Cs2O3Sn2 (Pnma) by HSEsol => calculated electronic band gap 3.39 eV
Cd2Cl6CsK (Fm-3m) by HSE => calculated electronic band gap 3.22 eV
PbLuAgF6 (P312) by HSE => calculated electronic band gap 5.17 eV
ilmenite-type MgGeO3 (R-3) by r2SCANh => calculated electronic band gap 5.92 eV [lab value: MgGeO3 (Pbca): optical gap 5.68 eV (polycrystal, 295 K, diffuse reflectance)]
Ba3S4Zn (I-43m) by HSE => calculated electronic band gap 3.22 eV
PbFCl-type ClOU by r2SCAN+U => calculated electronic band gap 1.92 eV
rhenium pentachloride (C2/c) by r2SCAN+rVV10 => calculated electronic band gap 0.36 eV
AcPd2As2 (I4/mmm) by r²SCAN => calculated electronic band gap 0.00 eV
BrGeN (Pca21) by HSE => calculated electronic band gap 3.96 eV
Ba2LuNbO6 (Fm-3m) by DD-r2SCANH with spin-orbit coupling => calculated electronic band gap 5.33 eV
As2O3Se2Sr2 (Fdd2) by HSE => calculated electronic band gap 2.97 eV
lead selenate (I41/a) by r²SCAN => calculated electronic band gap 3.52 eV [lab value: PbSeO4 (P21/c): band gap 4.3 eV (powder, diffuse reflectance)]
IrSiS (Pc) by HSE => calculated electronic band gap 1.66 eV
sodium tetrachloroberyllate (Pnma) by r2SCAN0 => calculated electronic band gap 8.15 eV
nitrate radical (Fmmm), non-spin-polarized by r2SCAN+D4 => calculated electronic band gap 0.33 eV
AgCl7Ta (P1) by r2SCAN+rVV10 => calculated electronic band gap 0.45 eV
O4PbTa (P-1) by r2SCAN+rVV10 => calculated electronic band gap 1.61 eV
β-magnesium pyrophosphate (C2/m) by HSE => calculated electronic band gap 7.50 eV
RhAsS (Pca21), start: HSE06 by GW (G₀W₀@HSE06) => calculated electronic band gap 2.12 eV [lab value: RhAsS (phase not stated): band gap 1.2 eV]
Hf2La2N5Ta2 (R3m) by r²SCAN => calculated electronic band gap 0.00 eV
CaH6Y2 (Immm) by GGA-PBE => calculated electronic band gap 0.00 eV
vacancy-ordered double perovskite rubidium hexabromotellurate by HSE => calculated electronic band gap 2.54 eV [lab value: optical gap 2.0 eV (300 K, diffuse reflectance)]
Zn3Al2Te6 (C2) by HSEsol => calculated electronic band gap 2.26 eV
Br6Cs2NaSb (Fm-3m) by HSEsol => calculated electronic band gap 3.11 eV